Q: What does r2SCAN+rVV10 give for TiIrGa (P63/mmc)?
A: The maximum on-site magnetic moment is 0.31 μ_B, the magnetization is 0.00 T, the unsigned degree of spin polarisation at E$_F$ is 0.0 % and the E(lowest non-FM order) − E(FM) is -5 meV per magnetic atom.

Task: estimate the r²SCAN result for LuFeB$_2$ (Pnma, no. 62).
Answer: maximum on-site magnetic moment 1.88 μ_B, magnetization 0.00 T, unsigned degree of spin polarisation at E$_F$ 0.0 % and E(lowest non-FM order) − E(FM) -6 meV per magnetic atom

Task: estimate the PBEsol result for V$_3$Te$_4$ (C2/m, no. 12).
Answer: maximum on-site magnetic moment 1.65 μ_B, magnetization 0.00 T, unsigned degree of spin polarisation at E$_F$ 0.0 % and E(lowest non-FM order) − E(FM) -53 meV per magnetic atom

Task: estimate the r²SCAN result for LaNi2Pt3 (P6/mmm) (remark: the magnetic order is undecided).
Answer: maximum on-site magnetic moment 0.39 μ_B, magnetization 0.00 T, unsigned degree of spin polarisation at E$_F$ 0.0 % and E(lowest non-FM order) − E(FM) -2 meV per magnetic atom

Q: What does r²SCAN give for LuTe (lutetium monotelluride) (P$\bar{6}$m2, no. 187)?
A: The maximum on-site magnetic moment is 0.28 μ_B, the magnetization is 0.17 T, the unsigned degree of spin polarisation at E$_F$ is 32 % and the E(lowest non-FM order) − E(FM) is 13.6 meV per magnetic atom.

When LiCrO2 (R-3m) is measured, the ordered moment is 2.68 μB (for Cr, give or take 0.13).
Task: estimate the r2SCAN+U result for LiCrO$_2$ (lithium chromite) (Fd$\bar{3}$m, no. 227).
Answer: maximum on-site magnetic moment 2.41 μ_B, magnetization 0.00 T and E(lowest non-FM order) − E(FM) -45 meV per magnetic atom

Q: What does r2SCAN+rVV10 give for SrFeP (P4/nmm, no. 129)?
A: The maximum on-site magnetic moment is 2.36 μ_B, the magnetization is 0.00 T, the unsigned degree of spin polarisation at E$_F$ is 0.0 % and the E(lowest non-FM order) − E(FM) is -130 meV per magnetic atom.

Q: What does r²SCAN give for Hf2Ti3Ta (P-6m2)?
A: The maximum on-site magnetic moment is 0.58 μ_B, the magnetization is 0.05 T and the unsigned degree of spin polarisation at E$_F$ is 13 %.

Task: estimate the r2SCAN+rVV10 result for RbTa$_3$O$_6$ (P$\bar{6}$2m, no. 189).
Answer: maximum on-site magnetic moment 0.18 μ_B, magnetization 0.00 T and E(lowest non-FM order) − E(FM) -65 meV per magnetic atom

As measured, Sr2CuO3 (Immm) has an ordered moment of 0.06 μB (orthorhombic chain cuprate, single crystal, for Cu, muon spin rotation and neutron diffraction).
Task: estimate the r²SCAN result for Sr$_2$CuO$_3$ (distrontium copper trioxide) (Immm, no. 71).
Answer: maximum on-site magnetic moment 0.45 μ_B, magnetization 0.00 T and E(lowest non-FM order) − E(FM) -74 meV per magnetic atom

Task: estimate the r²SCAN result for Ca$_3$Cu$_2$FeN$_4$ (Pmmm, no. 47).
Answer: maximum on-site magnetic moment 2.07 μ_B, magnetization 0.00 T, unsigned degree of spin polarisation at E$_F$ 0.0 % and E(lowest non-FM order) − E(FM) -192.7 meV per magnetic atom

Task: estimate the r²SCAN result for CsCl-type TaRu (remark: the magnetic order is undecided).
Answer: maximum on-site magnetic moment 0.51 μ_B, magnetization 0.20 T, unsigned degree of spin polarisation at E$_F$ 59 % and E(lowest non-FM order) − E(FM) 4 meV per magnetic atom

Task: estimate the r2SCAN+rVV10 result for Cs$_2$CrSnCl$_6$ (P4/mmm, no. 123) (remark: the magnetic order is undecided).
Answer: maximum on-site magnetic moment 3.48 μ_B, magnetization 0.00 T, unsigned degree of spin polarisation at E$_F$ 0.0 % and E(lowest non-FM order) − E(FM) -3.1 meV per magnetic atom

Q: What does r²SCAN give for LaCo$_6$Ni$_6$B$_6$ (R$\bar{3}$m, no. 166)?
A: The maximum on-site magnetic moment is 0.49 μ_B, the magnetization is 0.20 T, the unsigned degree of spin polarisation at E$_F$ is 30 % and the E(lowest non-FM order) − E(FM) is 5 meV per magnetic atom.

Q: What does r²SCAN give for KMn$_2$AsS (I4mm, no. 107)?
A: The maximum on-site magnetic moment is 3.90 μ_B, the magnetization is 0.00 T and the E(lowest non-FM order) − E(FM) is -498 meV per magnetic atom.

Q: What does r²SCAN give for CaTi$_5$Pd$_2$ (P4/mmm, no. 123)?
A: The maximum on-site magnetic moment is 1.11 μ_B, the magnetization is 0.00 T, the unsigned degree of spin polarisation at E$_F$ is 0.0 % and the E(lowest non-FM order) − E(FM) is -50 meV per magnetic atom.

Task: estimate the r²SCAN result for LaBeSi (I4$_1$md, no. 109).
Answer: maximum on-site magnetic moment 0.16 μ_B, magnetization 0.13 T and unsigned degree of spin polarisation at E$_F$ 42 %

Q: What does r²SCAN give for FeGeO$_3$ (iron metagermanate) (P$\bar{1}$, no. 2)?
A: The maximum on-site magnetic moment is 3.41 μ_B, the magnetization is 0.92 T and the E(lowest non-FM order) − E(FM) is 5 meV per magnetic atom.

Experimentally, ZrZn2 (Fd-3m) has a saturation magnetisation of 0.04 T.
Task: estimate the r²SCAN result for C15 ZrZn$_2$.
Answer: maximum on-site magnetic moment 0.70 μ_B, magnetization 0.26 T, unsigned degree of spin polarisation at E$_F$ 12 % and E(lowest non-FM order) − E(FM) 51 meV per magnetic atom

Q: What does r2SCAN+rVV10 give for CaCuF4 (I4/mcm)?
A: The maximum on-site magnetic moment is 0.77 μ_B, the magnetization is 0.00 T and the E(lowest non-FM order) − E(FM) is -2 meV per magnetic atom.

Q: What does r²SCAN give for GdCo2B6 (Immm)?
A: The maximum on-site magnetic moment is 6.94 μ_B, the magnetization is 0.00 T, the unsigned degree of spin polarisation at E$_F$ is 0.0 % and the E(lowest non-FM order) − E(FM) is -4.1 meV per magnetic atom.

Q: What does r2SCAN+rVV10 give for CrSnSe$_2$ (Cmcm, no. 63)?
A: The maximum on-site magnetic moment is 3.29 μ_B, the magnetization is 0.00 T and the E(lowest non-FM order) − E(FM) is -193.5 meV per magnetic atom.

Q: What does r²SCAN give for Fe$_3$Ru$_4$Ge (Im$\bar{3}$m, no. 229)?
A: The maximum on-site magnetic moment is 3.18 μ_B, the magnetization is 0.00 T, the unsigned degree of spin polarisation at E$_F$ is 0.0 % and the E(lowest non-FM order) − E(FM) is -81 meV per magnetic atom.

Task: estimate the r²SCAN result for GdNiH$_3$ (Cmcm, no. 63).
Answer: maximum on-site magnetic moment 6.90 μ_B, magnetization 1.92 T, unsigned degree of spin polarisation at E$_F$ 1 % and E(lowest non-FM order) − E(FM) 15 meV per magnetic atom

Q: What does r²SCAN give for Co3PtN (Pm-3m)?
A: The maximum on-site magnetic moment is 1.70 μ_B, the magnetization is 1.20 T, the unsigned degree of spin polarisation at E$_F$ is 84 % and the E(lowest non-FM order) − E(FM) is 81 meV per magnetic atom.

Q: What does r²SCAN give for CrSeI (F$\bar{4}$3m, no. 216)?
A: The maximum on-site magnetic moment is 3.01 μ_B, the magnetization is 0.42 T and the E(lowest non-FM order) − E(FM) is 4 meV per magnetic atom.

Q: What does r²SCAN give for LaCoN (P4$_2$/mmc, no. 131)?
A: The maximum on-site magnetic moment is 1.41 μ_B, the magnetization is 0.00 T, the unsigned degree of spin polarisation at E$_F$ is 0.0 % and the E(lowest non-FM order) − E(FM) is -8 meV per magnetic atom.

Q: What does r2SCAN+U give for YCrF$_6$ (R$\bar{3}$, no. 148)?
A: The maximum on-site magnetic moment is 2.39 μ_B, the magnetization is 0.00 T and the E(lowest non-FM order) − E(FM) is -1 meV per magnetic atom.

Q: What does r²SCAN give for LaNi$_2$ (I4$_1$/amd, no. 141) (remark: the magnetic order is undecided)?
A: The maximum on-site magnetic moment is 0.14 μ_B, the magnetization is 0.04 T, the unsigned degree of spin polarisation at E$_F$ is 13 % and the E(lowest non-FM order) − E(FM) is 0.4 meV per magnetic atom.

Task: estimate the r²SCAN result for NbMnCo$_2$ (Fm$\bar{3}$m, no. 225).
Answer: maximum on-site magnetic moment 3.57 μ_B, magnetization 1.33 T, unsigned degree of spin polarisation at E$_F$ 87 % and E(lowest non-FM order) − E(FM) 100 meV per magnetic atom

Q: What does r²SCAN give for NaOs$_2$O$_5$Cl$_2$ (Amm2, no. 38)?
A: The maximum on-site magnetic moment is 0.47 μ_B, the magnetization is 0.00 T, the unsigned degree of spin polarisation at E$_F$ is 0.0 % and the E(lowest non-FM order) − E(FM) is -7.8 meV per magnetic atom.

In the lab, MnGa4 (Im-3m) shows an ordered moment of 0.8 μB (cubic PtHg4 type, for Mn, 1.5 K, neutron powder diffraction).
Q: What does r²SCAN give for MnGa$_4$ (Im$\bar{3}$m, no. 229)?
A: The maximum on-site magnetic moment is 1.90 μ_B, the magnetization is 0.00 T, the unsigned degree of spin polarisation at E$_F$ is 0.0 % and the E(lowest non-FM order) − E(FM) is -148 meV per magnetic atom.